| Formula | Symmetry | Case | measured | Method | Remark | Result |
|---|---|---|---|---|---|---|
| yttrium scandium indium nitride YSc2In2N5 | I4mm | (110)-oriented surface, film thickness 9.4 Å | - | DFT (PBE) | - | E_vac − E_VBM 3.82 eV |
| Bi2Sb2As2Se2Te7 | - | Br substituting for Se (6-fold site) in a sheet, 1 in 4 | - | DFT (PBE) | - | work function Φ 4.18 eV |
| Sc3NTe3 | P-62m | Si_N defect, 1 of 4 replaced | - | DFT (PBEsol) | doubtful | density of states within about 0.4 eV of the Fermi energy 0.364 states/eV per atom |
| zirconium tin selenide ZrSnSe4 | Imma | Va_Se× defect (next to 2 Sn and 1 Zr), 24-site supercell, all Δμ = 0 relative to the elemental phases | - | DFT (PBEsol) | doubtful: it includes the strain energy of another functional's geometry | E_form 0.58 eV |
| monoclinic zirconia | - | F_O defect (3-fold site), 1 of 16 replaced | - | SevenNet-l3i5 (machine-learned potential) | - | ΔE_sub 0.41 eV |
| FeB-type lanthanum monosilicide | Pnma | (001)-oriented surface, film thickness 5.9 Å | - | PBE+D3(BJ) | - | work function Φ 2.91 eV |
| ZrTiP2Cl2 | - | isolated sheet | - | DFT (PBEsol) | doubtful | CBM depth below vacuum 4.77 eV |
| zinc-blende GaP | F-43m | - | volume = 20.24 Å³/atom (diffraction) | DFT-LDA | - | average volume per atom 19.9 A^3/atom |